Within r2SCAN meta-GGA, rhombohedral Sn4CdSe2Te3 (space group R3m) is found to have a calculated Eg of 0.18 eV.

Within HSE06 hybrid DFT, BaSnSb2O8 (space group C2/m) is found to have a calculated Eg of 3.60 eV.

cubic ordered ZnS0.25Te0.75 (space group P-43m) was studied in r2SCAN+D3(BJ), where its calculated Eg equals 1.56 eV.

CSi5 (space group R32) (+1% biaxial strain in the (0001) plane) was studied in r2SCAN meta-GGA, where its calculated Eg equals 0.51 eV.

Within B1WC, monoclinic C26H16O2 (space group P21/c) (ε_biax = +3% in the (010) plane) is found to have a calculated Eg of 2.73 eV.

In the lab, CuCNS (P63mc) shows a band gap of 3.6 eV. 2H β-CuCNS was studied in GW (G0W0 from PBE), where its calculated Eg equals 3.18 eV.

Within HSE06 hybrid DFT, monoclinic CaTiCl5 (space group C2/c) is found to have a calculated Eg of 2.80 eV.

orthorhombic Zr3CP (space group Cmcm) was studied in r2SCAN meta-GGA, where its calculated Eg equals 0.00 eV.

monoclinic La3Cu2Sn4 (space group C2/m) (ε_biax = -1% in the (100) plane) was studied in HISS, where its calculated Eg equals 0.00 eV.

tetragonal LuHgSn2 (space group P4/nmm) (at the lattice parameters of LuGaSn2) was studied in r2SCAN+rVV10+SOC, where its calculated Eg equals 0.00 eV.

orthorhombic Cs3NbO4 (space group Imm2) (ε_biax = +0.75% in the (001) plane) was studied in r2SCAN meta-GGA, where its calculated Eg equals 4.00 eV.

Within HSE06 hybrid DFT, triclinic HgGa2S2Se2 (space group P1) is found to have a calculated Eg of 2.20 eV.